DFT results

Compound  Symmetry  System  Method  Result  lab value
CuZr2GeSi3(021) surface  Cmcm  -  r²SCAN  surface energy 1.7 J m-2  -
RuCo3Lu2  P63/mmc  -  r²SCAN  magnetic moment per atom 0.7 μB/atom  -
La3SbN2(101) surface  Pmmn  -  r2SCAN+rVV10  surface energy 1.0 J m-2  -
InZnAsSe(01-18) surface  R3m  -  r2SCAN+rVV10  surface energy 0.6 J m-2  -
Ca5Ge3  I4/mcm  -  r²SCAN  ρ 3.18 g/cm^3; decomposition energy (negative if stable) 2 meV per atom; cohesive energy Ec 3.49 eV atom⁻¹; total DOS at the Fermi energy 0.21 per eV per atom  density = 3.16 g/cm³ (Cr5B3 type, single crystal, X-ray density)
MoPt2-type Pt2V  -  -  r²SCAN  mean atomic volume 15 Å³/atom  volume = 14.39 Å³/atom (diffraction)
MgGaO5P  C2/c  -  r²SCAN  mean atomic volume 11 Å³/atom  -
PbRhMn2  I-4m2  -  r²SCAN  calculated band gap 0.0 eV  -
InGeSe  R-3m  -  vdW-DF-cx  exfoliation energy per unit area 17.6 meV/Å²  -
Mg3BO3F3  P63/m  -  r²SCAN  ρ 3.02 g/cm^3; decomposition energy (negative if stable) -21 meV per atom; cohesive energy Ec 5.59 eV atom⁻¹  density = 2.98 g/cm³ (fluoborite, natural mineral)
LiSiB  P63mc  light: 638, lifetime: 1, gap: HSE06, bands: semilocal  HSE06, without spin-orbit coupling  calculated energy gap of the cell's light-absorbing material 1.30 eV  -
Ruddlesden-Popper FeSr2O4(001) surface  -  -  r²SCAN  surface energy 0.7 J m-2  -
cubic double perovskite TaYbBa2O6  -  -  r²SCAN  enthalpy of formation -3.4 eV atom⁻¹  -
Ga6Ba5O14  Cmc21  -  HSE06  calculated minimum direct energy gap 4.69 eV  -
BaNi12B6  R-3m  -  r²SCAN  ρ 7.62 g/cm^3; decomposition energy (negative if stable) -30 meV per atom; cohesive energy Ec 5.32 eV atom⁻¹; total DOS at the Fermi energy 0.47 per eV per atom  -
Ti8CN7  Fm-3m  -  r²SCAN  enthalpy of formation -1.8 eV atom⁻¹  -
Al2SnCl8 (tin(II) tetrachloroaluminate)  C2/c  -  r2SCAN+rVV10  magnetic moment per atom 0.0 μB/atom  -
Zn2Si2As3P  C2  -  an optimally tuned hybrid (PBE-based, with a spin-orbit correction)  calculated Eg,dir − Eg,fund (OT hybrid functional) 0.00 eV  -
Mn11Ge8  Pnma  -  r²SCAN  enthalpy of formation -0.2 eV atom⁻¹  -
Al4BaS7  Pmn21  -  HSE06  calculated band gap 4.2 eV  -
Cu3BiS4(210) surface  Pmn21  -  r²SCAN  surface energy 0.3 J m-2  -
ZnFe(001) surface  P4/mmm  -  r²SCAN  surface energy 2.0 J m-2  -
VMn2Ge  Fm-3m  double counting: fixed, kelvin: 600  r2SCAN+DMFT at 600 K with a fixed double counting  DMFT magnetic-ion character of the band-edge states (lesser of the two edge values, 0 if there is no gap or a broad band defines it) 0.00 %  -
Co8GeSi2  Immm  -  r²SCAN  magnetic moment per atom 1.0 μB/atom  -